First-principles data

Crystal  Space group  System  Theory  Remark  Result  measured
D03 Fe3Ge  -  -  LDA+SOC  -  total magnetic moment per atom 1.2 μB per atom  saturation moment per atom 1.323 μB (saturation magnetisation)
monoclinic Mg2SnZnSe4  C2/m  -  evGW0@r²SCAN  -  calculated smallest direct gap 2.062 eV  -
Ti5Ir3  Im-3m  -  HSE06  -  incompressibility 219 GPa  -
monoclinic BaAu2Al2  C2/m  at 0.5 GPa  MS2  -  calculated band gap 0.0 eV  -
monoclinic Mg2Ge2As3P  C2  -  MACE-MPA-0 (machine-learned potential)  without LO-TO splitting  highest Γ-point phonon frequency 342 cm⁻¹  -
triclinic Fe2As2N3Br3  P1  at the lattice parameters of Fe2P2N3Br3  rVV10  -  mean nearest-neighbor separation 2.089 angstrom; mean bond length between the As site and its 3 nearest neighbours 2.180 angstrom  -
rhombohedral Ti2GaC  R3m  under uniaxial strain of +1% in the [1-100] direction  LDA  -  D(E) averaged from about 0.2 eV below to about 0.2 eV above EF 0.336 states/eV per atom; average vF 4.291 10⁵ m/s  -
tetragonal MgRuNi2C  P4/mmm  -  HSE06  without LO-TO splitting  highest Γ-point phonon frequency 543 cm⁻¹  -